Computed values

Within GGA-PBEsol, Co2 Fe1 [#164] is found to have a N(E) within ~0.2 eV of E_F of 0.989 states/eV per atom, an average v_F of 3.109 10⁵ m/s, a DOS spin polarization near E_F of -66.93 % and a largest local spin magnetic moment μ_spin of 2.537 μ_B.
A (10-10)-oriented surface of Cu1 Pt1 Sn2 [#164] (7.1 Å film) was studied in DFT-LDA, where its N(E) within ~0.2 eV of E_F equals 0.443 states/eV per atom.
Within GGA-PBEsol, neutral antisite Se on the Cd sublattice (site 1 of 6) in Cd6 S1 Se3 Te2 [#156] (36-atom cell, from the pure elements) is found to have an E_form of 3.1 eV.
Within GGA-PBE, Ge on the In site in In1 N3 Sc1 Y1 [#44] (1 in 5) is found to have a substitutional energy of 0.9 eV.
zinc-blende BP [F-43m] was studied in GGA-PBEsol, where its average volume per atom equals 12 Å³/atom. Measurements on it find a volume of 11.68 Å³/atom (diffraction).
Within r²SCAN, CaMgGe2Si2 [R3m] (remark: doubtful: it includes the strain energy of another functional's geometry) is found to have a formation energy from the elements of -0.2 eV/atom.
A neutral Si interstitial in Si [#141] (under +1% of biaxial strain in the (001) plane, 32-atom cell, from the pure elements) was studied in GGA-PBE, where its E_form equals 3.7 eV.
β-HgS [F-43m] was studied in Stillinger-Weber (force field), where its average volume per atom equals 25 Å³/atom. Experimentally, it has a volume of 25.05 Å³/atom (diffraction).
A film, in (111) orientation, of Co1 Si2 (about 12 Å thick, with Cu for the outermost Si) was studied in GGA-PBEsol, where its workfunction equals 4.5 eV.
A neutral N-site vacancy (next to 1 Ge and 3 Si) in Ge1 N8 Si5 [#166] (28-atom cell, from the pure elements) was studied in GGA-PBEsol (remark: doubtful: it includes the strain energy of another functional's geometry), where its E_form equals 4.3 eV.
A (010)-oriented surface of H1 K1 S1 [#11] (7.3 Å film) was studied in GGA-PBEsol, where its electron affinity χ equals 1.7 eV.
Within MS2, a (110)-oriented surface of Cs2 F6 Si1 [#225] (6.3 Å film) (remark: doubtful: it includes the strain energy of another functional's geometry) is found to have a surface energy σ of 0.2 J/m2.
Within HSE, neutral antisite S on the W sublattice in Mo1 S2 Se2 W1 [#156] (24-atom cell) (remark: doubtful: the step to a band edge, which was taken from another method's bands, may not hold here) is found to have a calculated energy gap between occupied and unoccupied states of 0.000 eV.
Within EAM (force field), NiCuAl [P3m1] (remark: doubtful: it relaxed to a cell whose proportions differ from the given one's by over 8%) is found to have a single-crystal elastic constant C44 of 20.81 GPa, a Hill-averaged Poisson ratio of 0.336, a polycrystalline longitudinal elastic wave velocity v_l of 3.980 km/s, a S-wave velocity of the polycrystalline material of 1.977 km/s and an elastic Debye temperature θ_D of 280.2 K.
Within GGA-PBE, the (110) surface of ZrCoBi [F-43m] (4.4 Å film) is found to have an ionization energy of 3.9 eV.
Within GGA-PBEsol, a (001)-oriented surface of Al1 N1 [#225] (6.1 Å film) is found to have a surface energy σ of 1.6 J/m2.
The (010) surface of TaW6 [Fmmm] (6.7 Å film) was studied in GGA-PBEsol, where its surface energy σ equals 3.5 J/m2.
Within RPBE, the (0001) surface of CaMg2Sb2 [P-3m1] (7.6 Å film) (remark: doubtful: it includes the strain energy of another functional's geometry) is found to have a surface energy σ of 0.5 J/m2.
Ge1 O8 Si1 Sn2 [#47] was studied in PBEsol+D3(BJ), where its formation energy from the elements equals -1.8 eV/atom.
Within PET-MAD-S 1.6 (machine-learned potential), F on the N site (next to 6 Ti) in C1 Hf1 N3 Ti3 [#123] (1 in 12) is found to have a substitutional energy of -1.1 eV.
Within r²SCAN, a free-standing 2D crystal of Bi4 S1 Sb2 Te8 [#12] (2 layers) is found to have an ionization energy of 5.2 eV.
A neutral Hf-on-Ti antisite in HfTiO4 [Pc] (24-atom cell) was studied in GGA-PBEsol, where its mean outward displacement of first-shell atoms from the defect site equals 0.099 angstrom and its largest host-atom relaxation distance equals 0.160 angstrom.
Within r²SCAN+D3(BJ), Ti on the La site in Ga1 La1 O3 [#74] (1 in 6) is found to have a net spin magnetization integrated over the cell of 1 μ_B and a largest local spin magnetic moment μ_spin of 0.709 μ_B.
Li2 Nb1 O6 Ta1 [#146] was studied in MACE-MPA-0 (machine-learned potential), where its average volume per atom equals 11 Å³/atom.
Within GGA-PBE, ferroelectric NaNO2 is found to have a calculated max. energy gap near E_F of 2.414 eV and a calculated energy gap between occupied and unoccupied states of 2.414 eV. As measured, NaNO2 (Imm2) has an optical gap of 3.14 eV (single crystal, 298 K, approximate, optical absorption edge).
Within DFT-LDA, a (100)-oriented surface of Ge1 O4 Si1 [#113] (8.6 Å film) is found to have an electron affinity χ of 5.6 eV.
Te on the Sb site in CuPt-type Ga2AsSb (1 in 7) was studied in GGA-PBE, where its N(E) within ~0.4 eV of E_F equals 0.115 states/eV per atom.
A neutral O-site vacancy in Cu1 O1 [#131] (32-atom cell) was studied in GGA-PBEsol, where its N(E) within ~0.4 eV of E_F equals 0.574 states/eV per atom.
A free-standing 2D crystal of F2 O2 W1 [#63] (3 layers) was studied in rev-vdW-DF2, where its electron affinity χ equals 6.6 eV.
The (111) surface of Au [Im-3m] (13.1 Å film) was studied in PET-OMat-S (machine-learned potential), where its surface energy σ equals 0.9 J/m2. Experimentally, Au (Fm-3m) has a mean surface energy of 1.41 J/m² (at melting point, in vacuum, zero creep).
Within DFT-LDA, osbornite (TiN) is found to have an average volume per atom of 9 Å³/atom. As measured, it has a volume of 9.49 Å³/atom (diffraction).
A free-standing 2D crystal of Al2 Cl4 Cr1 Mn1 O4 [#42] (2 layers) was studied in vdW-DF-cx (remark: doubtful), where its electron affinity χ equals 6.1 eV.